Computed values

trigonal NbWS3Se [P3m1, trigonal]; r2SCAN+rVV10+SOC; D(E) averaged from about 0.2 eV below to about 0.2 eV above E_F 0.442 states/eV per atom
Si [P63/mmc]; r2SCAN; calculated band gap 0.0 eV; vs measured: Si (Fd-3m): band gap = 1.11 eV (300 K)
orthorhombic ordered Ge0.375Si0.625 [Pmm2, orthorhombic], biaxial ε_∥ = +1%, (001) plane; Tersoff (force field); strain energy 1.916 meV per atom; mean in-plane normal stress in the tension-positive convention 1.453 GPa
monoclinic RbKVF6 [P21, monoclinic]; PBE+U; unit cell dimension a 5.949 angstrom; length of lattice vector b 9.801 angstrom; c 6.049 angstrom; conventional unit cell angle β 119.4 °
trigonal YScO3 [P3m1, trigonal]; HSE06; calculated band gap 5.4 eV; vs measured: YScO3 (amorphous): band gap = 6.0 eV (film)
tetragonal ordered Zn0.5Cd0.5S [P4/mmm, tetragonal]; PBE; formation energy -0.5 eV atom⁻¹
rhombohedral Zr5C2N3 [R-3m, rhombohedral]; LAK (remark: doubtful: it includes the strain energy of another functional's geometry); formation energy -1.5 eV atom⁻¹
wurtzite-stannite Cu2ZnSnS4; PBE; formation energy -0.5 eV atom⁻¹; vs measured: Cu2ZnSnS4 (I-4): formation enthalpy = -467.6 kJ/mol
rhombohedral LiInO2 [R-3m, rhombohedral], +1.5% uniaxial deformation along [0001], cell otherwise fixed; PBEsol; frequency of the lowest Γ-point optical mode (negative values denote imaginary frequencies) 92.36 cm^-1
HfZr5N6 [P-6m2], -1.2% biaxial strain in the (11-20) plane; PET-OMat-S (machine-learned potential); average volume per atom 12 Å^3/atom
tetragonal RbYCr2O6 [P4/mmm, tetragonal], -3.6% uniaxial deformation along [100], cell otherwise fixed; PBE; electronic density of states at the Fermi level N(E_F) 0.420 states/eV per atom; degree of spin polarisation around E_F 100 %; largest on-site spin moment 1.579 μ_B; strain energy 13.37 meV per atom; stress along the uniaxial loading direction (positive for tension) -10.97 GPa
trigonal ordered Cd0.5Zn0.5O [P3m1, trigonal], biaxial ε_∥ = +4.5%, (0001) plane; HSE03; calculated band gap 1.1 eV